CoTeO3 [Pnma] by DFT (r2SCAN) -> V/N 12 Å³ per atom
NaCaP3O9 [P-1] by r2SCAN+rVV10 -> V/N 12 Å³ per atom
Cs2SiO2(OH)2 [P-1] by DFT (r2SCAN) -> V/N 16 Å³ per atom
ScTe [Fm-3m] by DFT (r2SCAN) -> V/N 26 Å³ per atom [lab value: ScTe (P63/mmc): volume 24.71 Å³/atom (293 K, diffraction)]
MoO2 [Pnma] by r2SCAN+U -> bulk modulus B 179 GPa
Sr6Y2Al4O15 [P2/c], gap: G0W0 by G0W0@r2SCAN -> theoretical Eg^dir (G0W0, no excitonic effects) 6.77 eV
SrAu2Cd5(112) [Immm] by DFT (r2SCAN) -> work function 3.7 eV
CdCr2SeS3 [Imm2] by DFT (r2SCAN) -> G-modulus 33 GPa, Young's modulus (Y) 87 GPa